Crystal	Symmetry	System	experiment	Method	Remark	Result
EuZnSiSe$_4$	Ama2	+0.5% (010) biaxial strain	-	LDA	-	largest spin moment on one atom 6.630 μB; energy relative to the unstrained cell 0.217 meV/atom; mean in-plane stress, positive in tension 0.370 GPa
ordered SbTe$_{0.5}$Se$_{0.5}$	P3m1	-1% (0001) biaxial strain	-	PBE+D3(BJ)	-	lattice constant a 4.150 Å; lattice constant c 22.97 Å; density 6.545 g/cm³; mean distance to the nearest neighbour 2.927 Å; shortest distance from Sb to its first shell of neighbours 2.830 Å; longest distance from Sb to its first shell of neighbours 3.292 Å
Ti$_2$CdSi	P4/mmm	-	-	r2SCAN	-	volume 16 Å³ per atom
ordered HgS$_{0.875}$Se$_{0.125}$	P3m1	-	-	PBEsol	-	volume 26 Å³ per atom
ordered W$_{0.5}$Mo$_{0.5}$O$_2$	P$\bar{6}$m2	-2% (0001) biaxial strain	-	PBE+D3(BJ)	-	hole mass (harmonic mean over directions) 0.531 m_e; mean in-plane stress, positive in tension -14.60 GPa
A15 Nb$_3$Ga	Pm$\bar{3}$n	-	-	LDA	-	density of states within about 0.2 eV of the Fermi level 1.561 states/eV per atom
KMoIn2F6	Fm-3m	-	-	PBE0@PBE	-	theoretical band gap 2.6 eV
AuCuIn	F-43m	-	-	RPBE	-	theoretical band gap 0.0 eV
Pb2SSe	P4/mmm	-	-	PBE	-	energy relative to the C2/m structure 6.57 meV/atom
RuNiSi$_4$	R$\bar{3}$m	under 12 GPa	-	r2SCAN	-	density of states within about 0.2 eV of the Fermi level 0.277 states/eV per atom
Ag$_2$MgGeS$_4$	Fmm2	-	-	HSE06	doubtful: it includes the strain energy of another functional's geometry	energy relative to the I-4 order 18.63 meV/atom
Fe5Co2Ni3	P2/m	-1% uniaxial strain along [010]	-	PBEsol	-	volume 11 Å³ per atom
KLaTi$_2$O$_6$	Amm2	-	-	PBE	without LO-TO splitting	highest zone-center phonon 709 cm⁻¹
3C-aluminum nitride	-	-0.8% (001) biaxial strain	unstrained AlN (P63mc): volume = 10.43 Å³/atom (diffraction)	PBE	-	volume 11 Å³ per atom
SnZnS$_2$	-	freestanding sheet, lattice parameters set to SnZnSe$_2$ values	-	PBE	-	electron effective mass 0.17 electron masses
fergusonite yttrium niobate	-	-	-	MACE-MPA-0 (machine-learned potential)	-	energy relative to the P2/c structure -5.51 meV/atom